We ran DFT-PBEsol on an ultrathin sheet of palladium dichloride (PdCl₂) and found that its ionisation energy is 6.32 eV.

When the (112̄0) surface plane of indium aluminum antimonide InAlSb₂ [R3m] (4.5 Å thick layer) is calculated with PBEsol+D3, the ionisation energy is 4.90 eV.

When the (10-10) surface of CdZn2S2Se [P63mc] (6.8 Å film) is calculated with hybrid DFT (HSE06), the ionisation energy is 6.42 eV.

When the (100) surface plane of Li₂SrAsH [Cmcm] (8.4 Å thick layer) is calculated with r²SCAN+SOC, the ionisation energy is 3.87 eV.

When an ultrathin sheet of Ta₃TeI₇ [P6₃mc] (2L) is calculated with HISS+SOC (remark: doubtful), the ionisation energy is 5.80 eV.

We ran DFT (LDA) on the (010) surface plane of silver palladium fluoride Ag₂PdF₄ [P2₁/c] (8.7 Å thick layer) and found that its ionisation energy is 6.22 eV.

When the (112̄0) surface plane of strontium zinc silicide SrZnSi [P6₃/mmc] (8.5 Å thick layer) is calculated with TASK, the ionisation energy is 3.35 eV.

When the (112̄0) surface plane of InAl₃BAs₅ [R3m] (7.9 Å thick layer) is calculated with hybrid DFT (HSE06), the ionisation energy is 5.54 eV.

We ran DFT-PBEsol on the (100) surface of Cs2SbOF5 [I4mm] (6.3 Å film) and found that its ionisation energy is 6.10 eV.

We ran HISS on the (001) surface of ZrSnO4 [C2/c] (7.6 Å film) and found that its ionisation energy is 8.05 eV.

When an ultrathin sheet of Ag₂TeCl₆ [R3̄] (1L) is calculated with PBEsol+D3(BJ), the ionisation energy is 6.76 eV.

We ran hybrid DFT (HSE06) on the (100) surface plane of ferrous sulphate (FeSO₄) [Pmn2₁] (11.9 Å thick layer) (remark: not the ground state) and found that its ionisation energy is 7.09 eV.

When the (100) surface plane of Ba₂AgSbO₆ [I4/m] (5.6 Å thick layer) is calculated with HSE03, the ionisation energy is 6.16 eV.

We ran N12-SX on the (112̄0) surface plane of Cs-Na-Bi compound CsNa₅Bi₂ [P3m1] (5.4 Å thick layer) and found that its ionisation energy is 2.42 eV.

When the (11-20) surface of CdHg3Se2Te2 [R3m] (4.5 Å film) is calculated with hybrid DFT (HSE06), the ionisation energy is 5.70 eV.

We ran SOGGA on the (001) surface of AlSb [P42/mnm] (10.9 Å film) and found that its ionisation energy is 4.76 eV. When AlSb (phase not stated) is measured, the ionisation energy is 5.22 eV (photothreshold).

We ran DFT (r2SCAN) on the (101) surface plane of Cd₂GeSe₄ [I4̄2m] (15.7 Å thick layer) and found that its ionisation energy is 6.10 eV.

We ran DFT-PBEsol on the (010) surface of Sc3GaAlN5 [Imm2] (4.4 Å film) and found that its ionisation energy is 3.99 eV.

We ran HISS on the (010) surface plane of MgCd₂STe₂ [Imm2] (6.6 Å thick layer) and found that its ionisation energy is 6.32 eV.

When a sheet of HfSeH2 [R-3m] (3 layers) is calculated with TASK, the ionisation energy is 5.87 eV.

When the (010) surface plane of In₃GaPSb₃ [Cm] (6.6 Å thick layer) is calculated with DFT-PBEsol, the ionisation energy is 4.78 eV.

When the (11-20) surface of HfTeH2 [R3m] (5.3 Å film) is calculated with DFT-PBEsol, the ionisation energy is 4.80 eV.

When the (100) surface plane of orthorhombic calcium tin oxide (8.5 Å thick layer) is calculated with DFT (r2SCAN), the ionisation energy is 6.50 eV. In experiments on CaSnO3 (Pnma), the ionisation energy is 8.305 eV (film, 12 nm, in situ UPS).

When a neutral Sn vacancy (6-fold site) in a sheet of Sn2S3 (30-atom cell) is calculated with DFT (r2SCAN) (remark: doubtful), the ionisation energy is 6.00 eV.

We ran r²SCAN+D3(BJ) on an ultrathin sheet of WMo₂Se₃Te₃ [Cm] (1L) (remark: doubtful) and found that its ionisation energy is 5.02 eV.

When the (112̄0) surface plane of In₄AlAs₃Sb₂ [R3m] (6.5 Å thick layer) is calculated with HSE12 (remark: doubtful: this k-mesh is coarse for a metal), the ionisation energy is 5.35 eV.

We ran HSE12s on the (010) surface plane of Cd₄SSe₃ [C2/m] (3.9 Å thick layer) (remark: doubtful: this k-mesh is coarse for a metal) and found that its ionisation energy is 5.83 eV.

We ran HSE06+D3 on an ultrathin sheet of Ga₄TeSeS₂ [Pm] (3L) (remark: doubtful) and found that its ionisation energy is 5.37 eV.

We ran HISS on a neutral vacant Se site (VSe) (site 1 of 3) in a sheet of WMoSSe₃ (supercell of 36 atoms) (remark: doubtful) and found that its ionisation energy is 6.12 eV.

We ran DFT (LDA) on a sheet of AuI [C2/m] (2 layers) and found that its ionisation energy is 4.80 eV.

We ran DFT-PBEsol on the (010) surface plane of Yb₂OS₂ [P2₁/c] (13.4 Å thick layer) (remark: 4f levels left out) and found that its ionisation energy is 5.79 eV.

We ran r²SCAN+rVV10 on the (100) surface plane of perovskite InCrO₃ (5.4 Å thick layer) (remark: not the ground state) and found that its ionisation energy is 5.13 eV.